First-principles data

SevenNet-l3i5 (machine-learned potential) gives Zr2CN (P4/mmm) a volume per atom of 13 Å³/atom. LDA predicts that ZrNbSiN (R3m) has a softest optical mode frequency at q = 0 (negative if unstable) of 150.2 1/cm. LDA+U predicts that CrAlO2Cl2 (Pmm2) (+3% [010] uniaxial strain) has a volume per atom of 15 Å³/atom. rVV10 gives LuNbZr2H6 (Amm2) (under 1.5 GPa pressure) an electronic DOS in a window of about ±0.2 eV centered on the Fermi energy of 0.529 states/eV per atom. GGA-PBE gives bcc Ta a volume per atom of 18 Å³/atom. In experiments on it, the volume is 18.01 Å³/atom (diffraction). PET-OMAD-S (machine-learned potential) predicts that Cs2Pb2Cl3Br3 (P-4m2) has a volume per atom of 38 Å³/atom. mBJ predicts that NaOH (R3m) (+0.75% shear, axes [0001] and [11-20]) has an effective mass of electrons of 0.60 mₑ. MS2 predicts that InGaSe2 (I222) (remark: doubtful: it includes the strain energy of another functional's geometry) has a formation energy per atom of -0.4 eV/atom. GGA-PBEsol predicts that Zr3Si3N8 (R-3m) has an effective mass of electrons of 0.50 mₑ. SevenNet-l3i5 (machine-learned potential) gives W4FeNiB4 (C2/m) a formation energy per atom of -0.5 eV/atom. GGA-PBEsol predicts that smithsonite (ZnCO3) (R-3c) (+1.6% biaxial strain in the (0001) plane) (remark: doubtful: two programs disagree under PBEsol) has a directional harmonic mean hole mass ⟨1/mh*⟩⁻¹ of 1.686 mₑ. GGA-PBEsol gives TiSn2C3 (P3m1) a formation energy per atom of 1.1 eV/atom. r²SCAN predicts that MgSn2CdS4 (Cmmm) (at 2 GPa) has a computed bandgap energy of 0.0 eV. MACE-MPA-0 (machine-learned potential) gives TiN (Fm-3m) (with the lattice vectors of ZrN) a Hill shear modulus of 62.15 GPa, an E_VRH of 152.4 GPa, a stiffness matrix element C11 of 125.5 GPa, a stiffness matrix element C12 of 76.31 GPa, a stiffness matrix element C44 of 113.4 GPa and a Poisson's ratio from the Hill-averaged bulk and shear moduli of 0.226. When unstrained TiN (cubic, Fm-3m) is measured, the shear modulus is 192 GPa, the Young's modulus is 370 GPa and the Poisson's ratio is 0.19. GGA-PBEsol gives 21R-SiC (-0.5% [0001] uniaxial strain) a computed lowest direct band-gap energy E_dir of 2.832 eV. In experiments on unstrained SiC (3C, F-43m), the smallest direct gap is 6.0 eV (298 K). r²SCAN predicts that TiSi2O6 (C222) (remark: doubtful) has an effective mass of electrons of 3.53 mₑ. GGA-PBEsol predicts that GaVC2 (Cm) ((001) biaxial strain, ε = +1.5%) has an effective mass of electrons of 1.41 mₑ. GGA-PBE gives SnSi3O8 (Immm) a formation energy per atom of -2.2 eV/atom. r²SCAN predicts that CuInW2O8 (P2) (+1% [001] uniaxial strain) has an effective mass of electrons of 2.04 mₑ. GW (G0W0@PBE) gives CdI2-type HfS2 a computed lowest direct band-gap energy E_dir of 2.693 eV. PET-OMat-S (machine-learned potential) gives Ta2WCN2 (Pm) (remark: without LO-TO splitting) an ω_max(Γ) of 724 1/cm. GGA-PBEsol predicts that SnCSi6 (P-42m) (-1% biaxial strain in the (001) plane) has a volume per atom of 18 Å³/atom. rVV10 predicts that ZrSn3Se8 (P-3m1) ((0001) biaxial strain, ε = -1.5%) has a computed bandgap energy of 0.3 eV. optB88-vdW gives WMoS2Se2 (P3m1) a computed bandgap energy of 0.8 eV. Experiment gives WMoS2Se2 (alloy, P63/mmc) an optical gap of 1.74 eV (nanostructure, UV-Vis absorbance). GGA-PBE predicts that Sn2SbIn (Fm-3m) has a density of 7.005 g cm⁻³, an average distance from each atom to its closest neighbor of 3.317 Å, a unit-cell edge length a of 7.660 Å and a ⟨d⟩ from the Sb site to its 8 NNs of 3.317 Å. HSE06@PBE predicts that Pb4SSe3 (Pm) (under 2 GPa pressure) has a computed bandgap energy of 1.1 eV. TPSS gives B2 AlRu (Pm-3m) a volume per atom of 13 Å³/atom. In experiments on it, the volume is 13.39 Å³/atom (diffraction). vdW-DF-cx gives Zr2GeSiO8 (I-4) (remark: doubtful: it includes the strain energy of another functional's geometry) a formation energy per atom of -3.0 eV/atom. rVV10 predicts that PbBr2 (P-3m1) has an energy relative to the R-3m (form 1) phase of -0.580 meV/atom. SevenNet-0 (machine-learned potential) gives KLaSn2O6 (P4/mmm) a stiffness matrix element C44 of 67.70 GPa, a Poisson's ratio from the Hill-averaged bulk and shear moduli of 0.273, a polycrystalline longitudinal elastic wave velocity vl of 6.213 km s⁻¹, a transverse acoustic velocity vT in polycrystalline form of 3.470 km s⁻¹ and an elastic-constant Debye temperature TD of 479.0 K. LDA predicts that GaBAsSb (Immm) has an electronic DOS in a window of about ±0.2 eV centered on the Fermi energy of 0.416 states/eV per atom and an average electron speed at the Fermi level of 9.372 10⁵ m/s. GGA-PBEsol gives BiTaO4 (Cmmm) (with the lattice vectors of BiVO4) an average distance from each atom to its closest neighbor of 1.985 Å and a ⟨d⟩ from the Ta site to its 6 NNs of 1.965 Å.